{"formula": "ordered CaZr0.5Ti0.5N2", "sg": "P4mm, #99", "xc": "r2SCANh", "calculated band-gap energy [eV]": 2.09}
{"formula": "CaYCu2Ga4", "sg": "Amm2, #38", "xc": "r2SCAN", "calculated band-gap energy [eV]": 0.00}
{"formula": "TiSOCl6", "sg": "P-1, #2", "case": "-2% (001) biaxial strain", "xc": "LDA", "calculated band-gap energy [eV]": 2.18}
{"formula": "ordered PbNb0.5Ta0.5O3", "sg": "P4/mmm, #123", "xc": "HSE06", "calculated band-gap energy [eV]": 0.00}
{"formula": "B6NP4As", "sg": "P3m1, #156", "case": "at 10 gigapascals", "xc": "HSE06", "calculated band-gap energy [eV]": 1.08}
{"formula": "VCu2Ge", "sg": "I4/mmm", "xc": "OFR2", "calculated band-gap energy [eV]": 0.00}
{"formula": "BaSbO3", "sg": "C2/m", "case": "+0.75% uniaxial strain along [001]", "expt.": "unstrained BaSbO3 (breathing-distorted cubic perovskite, Fm-3m): smallest direct gap 2.54 eV (powder, 300 K, diffuse reflectance spectroscopy)", "xc": "PBEsol+D3", "calculated band-gap energy [eV]": 0.73}
{"formula": "NaPbSeF", "sg": "P4/nmm", "xc": "HSE06", "calculated band-gap energy [eV]": 2.31}
{"formula": "wurtzite ZnSe", "sg": "P63mc, #186", "expt.": "band gap 2.8 eV (wurtzite, 0 K, direct)", "xc": "HSE06", "calculated band-gap energy [eV]": 2.38}
{"formula": "Ba5Hf4O13", "sg": "I4/mmm, #139", "case": "uniaxial [001] strain of -2%", "xc": "PBEsol", "calculated band-gap energy [eV]": 3.47}
{"formula": "LaSc3O6", "sg": "R-3, #148", "xc": "r2SCAN0", "calculated band-gap energy [eV]": 6.75}
{"formula": "TlCu2BiCl6", "sg": "R-3", "xc": "MS-PBEl", "calculated band-gap energy [eV]": 2.04}
{"formula": "C26H10F2N4S2", "sg": "P-1", "case": "at 4 GPa", "xc": "LDA", "calculated band-gap energy [eV]": 0.38}
{"formula": "W", "sg": "Pm-3n", "case": "-1% uniaxial strain along [110]", "expt.": "unstrained W (β, Pm-3n): band gap 0 eV (a metal, no gap)", "xc": "LDA", "calculated band-gap energy [eV]": 0.00}
{"formula": "Fe3Pd3Pt2", "sg": "Pmmm", "case": "on the lattice of Fe3Pd3Ni2", "xc": "PBEsol", "calculated band-gap energy [eV]": 0.00}
{"formula": "ZnSnSb2", "sg": "I-42d", "expt.": "band gap 0.4 eV", "xc": "HSE06", "calculated band-gap energy [eV]": 0.50}